crystal & symmetry & system & functional & remark & result & experimental value \\
\hline
VS2 & - & sheet, -1.5% uniaxial strain along a shortest lattice vector & DFT (PBE) & - & electron affinity (EA) 5.84 eV & - \\
CuGaO2 & P4mm & - & vdW-DF-C09 & - & average volume per atom 11.3 A^3/atom & CuGaO2 (R-3m): volume 11.32 Å³/atom (diffraction) \\
WSeTe & - & nanosheet & optB88-vdW & doubtful & IP 5.40 eV & - \\
Cs2CrS2 & Ibam & - & DFT (PBE) & - & formation energy -0.89 eV/atom & - \\
Ca2Mn2O5 & Pbam & - & DFT-LDA & not the ground state & net magnetic moment μ 0.88 μB per atom & - \\
ScInN2 & R-3m & - & DFT-LDA & doubtful: it includes the strain energy of another functional's geometry & formation energy -1.35 eV/atom & - \\
α-NiS & P63/mmc & - & rSCAN & - & formation energy -0.37 eV/atom & formation enthalpy -92.8 kJ/mol (NiAs type, 298 K) \\
Zn4SbAs & P4mm & - & PET-MAD-S 1.6 (machine-learned potential) & - & average volume per atom 18.8 A^3/atom & - \\